Computed values

At the r2SCAN level, the langasite-type TaGa3Ca3Si2O14 (11-21) surface shows a surface energy per unit area of 1.16 J m-2.

At the r2SCAN level, MgZnGa (space group C2/m) shows an enthalpy of formation of -0.12 eV atom⁻¹.

At the r2SCAN level, the Mn4Sb3Te (0001) surface (space group P-6m2) shows a surface energy per unit area of 0.52 J m-2.

At the HSE06+D3 level, BiTe7S16 (space group R-3m) shows a total magnetic moment per atom of 0.00 μB per atom.

At the B3LYP level, stishovite (SiO2) shows a total magnetic moment per atom of 0.00 μB per atom.

At the r2SCAN level, defect chalcopyrite In2CdTe4 shows a total magnetic moment per atom of 0.00 μB per atom.

At the G0W0 from r²SCAN (with r²SCAN's spin-orbit coupling added) level, Lu2BaO4 (space group Cmcm) shows a calculated smallest direct gap from G0W0 with spin-orbit coupling of 4.94 eV and a lowest direct bandgap relative to the fundamental bandgap (one-shot GW with spin-orbit interaction) of 0.09 eV.

According to r²SCAN+rVV10, TlBiSe2 (space group R-3m) has an elongation of the equilibrium crystal habit of 1, a degree of flatness of the equilibrium particle shape of 1.231, a fractional area of the dominant set of symmetry-equivalent faces on the Wulff polyhedron of 33 %, an average surface energy of the equilibrium crystal shape of 0.40 J m-2, a 5 nm particle formation energy of -0.411 eV atom⁻¹ and a Wulff shape sphericity Ψ of 0.93.

According to r2SCAN, CuGaCr4S8 (space group F-43m) has a calculated band gap of 0.96 eV.

At the r²SCANh level, HgZn15O16 (space group Cm) shows a ρ of 6.20 g/cc and an energy above the convex hull of competing phases of 20 meV per atom.

At the a learned potential, harmonic, on a structure that the potential relaxed and DFT didn't level, Mg24Zn4Ni3SnO32 (space group I4/mmm) shows a wavenumber of the lowest-lying q = 0 optical phonon computed with an ML potential (negative for an unstable mode) of 128 cm⁻¹, a ML-potential frequency of the top Gamma-point phonon excluding the LO shift of 633 cm⁻¹, a lowest vibrational wavenumber among modes that double the unit cell (machine-learned force field, negative when imaginary) of 96 cm⁻¹, an imaginary soft-mode frequency from an ML potential (most negative value, 0 if none) of 0 cm⁻¹, a highest phonon wavenumber calculated with a machine-learning force field of 668 cm⁻¹ and a ⟨ωph⟩ (ML potential) of 368 cm⁻¹.

At the r2SCAN level, MnCoLiO4 (space group Imma) shows an elastic shear modulus of 81 GPa and a Young's modulus of 208 GPa.

At the r2SCAN level, RuSc16Bi15O48 (space group R3) (remark: the magnetic order is undecided) shows a largest site-resolved magnetic moment of 3.24 μ_B, a saturation magnetization of 0.05 T and an E(lowest non-FM order) − E(FM) of 0.0 meV per magnetic atom.

According to r²SCAN+U, CrLaO3 (space group Pnma) has a ρ of 6.73 g/cc and an energy above the convex hull of competing phases of -127 meV per atom. As measured, CrLaO3 (Pnma) has a density of 6.74 g/cm³ (perovskite).

According to r2SCAN, PdCa2O3 (space group Immm) has a ρ of 4.95 g/cc, an energy above the convex hull of competing phases of 60 meV per atom and an E_coh per atom of 5.12 eV atom⁻¹.

According to r²SCAN+rVV10, neutral V_Ge in GeSbTe2Se (space group Cmc21) (at the Ge-rich extreme) has a formation enthalpy of 0.97 eV.

At the B3LYP level, W8LuBa7O32 (space group I-4) shows a cell volume per atom of 16.7 Å³/atom.

According to HSE06 with spin-orbit coupling where it matters, over all directions, weberite-type TaHo3O7 (remark: without spin-orbit coupling) has a me* of 1.50 m0.

According to r2SCAN, the PtFe7 (211) surface (space group Im-3m) has a surface energy per unit area of 2.50 J m-2.

At the r²SCAN+rVV10 level, AgCdGaTe3 (space group I-42d) shows a bulk modulus K of 47 GPa.

According to r2SCAN, the Pt2MnSc (111) surface (space group P4/mmm) has a surface energy per unit area of 1.45 J m-2.

According to DD-RSH-CAM with spin-orbit coupling, aluminate sodalite WAl6Sr4O16 (space group I-43m) has a calculated band gap of 7.73 eV.

At the r2SCAN level, the B2 CoZr (110) surface shows a non-dissociative CH4 adsorption energy with the r2SCAN functional of -0.15 eV.

According to r²SCAN+D4, Hg2SiO4 (space group Fddd) has an enthalpy of formation of -1.54 eV atom⁻¹.

According to r²SCAN+rVV10, the (201) surface of Ta6Mo (space group C2/m) has a surface energy per unit area of 3.12 J m-2.

According to r2SCAN, PrLu8Y7O16(O2)8 (space group Cm) has an elastic shear modulus of 66 GPa and a Young's modulus of 174 GPa.

At the HSE06 level, Ba2CaMoO6 (space group Fm-3m) shows a cell volume per atom of 14.7 Å³/atom. Experiment gives Ba2CaMoO6 (Fm-3m) a volume of 14.71 Å³/atom (diffraction).

At the r2SCAN level, Cu4Te3Se (space group Pmn21) shows a total magnetic moment per atom of 0.00 μB per atom.

At the G0W0 from r²SCAN level, KDyS2 (space group R-3m) (remark: 4f levels left out) shows a one-shot GW band gap of 4.04 eV.

At the HSE06 level, BiAuO3 (space group Pnma) shows a calculated band gap of 2.02 eV.

At the r2SCAN level, the CuIrHf (100) surface (space group Imma) shows a surface energy per unit area of 2.24 J m-2.

At the r2SCAN level, Hf4BN3 (space group Cmcm) shows a total magnetic moment per atom of 0.00 μB per atom.